Calculated properties

Sc₂SnTe₄ in C2/m, #12, temperature: 300 by HSE06 hybrid DFT (remark: k-mesh untested) -> highest principal lattice thermal conductivity at 300 K from the Peierls–Boltzmann equation with the HSE06 hybrid functional 1.37 W/m·K, κ_L,avg (300 K, isotopically pure, BTE, HSE06) 1.09 W/m·K, lattice thermal conductivity κ_a at 300 K (Boltzmann transport, HSE06 hybrid functional) 0.85 W/m·K, κ_lat along the b axis at 300 K from the phonon Boltzmann equation in HSE06 1.37 W/m·K, lattice thermal conductivity along the c axis at 300 K (BTE, HSE06) 1.01 W/m·K
MnB₂O₄ in P2₁/c, #14, temperature: 300 by HSE06 hybrid DFT (remark: without scattering by spins) -> highest principal lattice thermal conductivity at 300 K from the Peierls–Boltzmann equation with the HSE06 hybrid functional 3.41 W/m·K, κ_L,avg (300 K, isotopically pure, BTE, HSE06) 3.10 W/m·K, lattice thermal conductivity κ_a at 300 K (Boltzmann transport, HSE06 hybrid functional) 2.83 W/m·K, κ_lat along the b axis at 300 K from the phonon Boltzmann equation in HSE06 2.98 W/m·K, lattice thermal conductivity along the c axis at 300 K (BTE, HSE06) 3.41 W/m·K
MgB₂O₄ in Pbcn, #60, temperature: 300 by HSE06 hybrid DFT -> highest principal lattice thermal conductivity at 300 K from the Peierls–Boltzmann equation with the HSE06 hybrid functional 12.22 W/m·K, κ_L,avg (300 K, isotopically pure, BTE, HSE06) 7.05 W/m·K, four-phonon scattering fraction for heat-carrying phonons at 300 K (BTE, HSE06) 12.0 %, phonon mean free path at which the normalized cumulative κ_L reaches 0.5 (BTE with HSE06, T = 300 K) 6.5 nm, lattice thermal conductivity κ_a at 300 K (Boltzmann transport, HSE06 hybrid functional) 3.74 W/m·K, κ_lat along the b axis at 300 K from the phonon Boltzmann equation in HSE06 12.22 W/m·K
beta-MoSi₂ in P6₂22, #180 by HSE06 hybrid DFT -> highest principal lattice thermal conductivity at 300 K from the Peierls–Boltzmann equation with the HSE06 hybrid functional 25.43 W/m·K
chalcopyrite CuInTe₂, temperature: 300 by HSE06 hybrid DFT -> highest principal lattice thermal conductivity at 300 K from the Peierls–Boltzmann equation with the HSE06 hybrid functional 7.01 W/m·K, κ_L,avg (300 K, isotopically pure, BTE, HSE06) 6.94 W/m·K, four-phonon scattering fraction for heat-carrying phonons at 300 K (BTE, HSE06) 16.2 %, phonon mean free path at which the normalized cumulative κ_L reaches 0.5 (BTE with HSE06, T = 300 K) 127.4 nm, lattice thermal conductivity κ_a at 300 K (Boltzmann transport, HSE06 hybrid functional) 6.80 W/m·K, κ_lat along the b axis at 300 K from the phonon Boltzmann equation in HSE06 6.80 W/m·K; vs expt.: thermal conductivity = 5.64 W/(m K) (polycrystal, 295 K, less the electrons' part, laser flash)
Sr2GaTaO6 in I4/m by HSE06 hybrid DFT -> highest principal lattice thermal conductivity at 300 K from the Peierls–Boltzmann equation with the HSE06 hybrid functional 4.66 W/m·K, HSE06 isotope effect P = κ_pure/κ_nat − 1 on the lattice thermal conductivity at 300 K 0.18 %
YIn(PO4)2 in I-4m2 by HSE06 hybrid DFT -> highest principal lattice thermal conductivity at 300 K from the Peierls–Boltzmann equation with the HSE06 hybrid functional 7.06 W/m·K
Cu2MgSiSe2S2 in C2 by HSE06 hybrid DFT -> highest principal lattice thermal conductivity at 300 K from the Peierls–Boltzmann equation with the HSE06 hybrid functional 4.46 W/m·K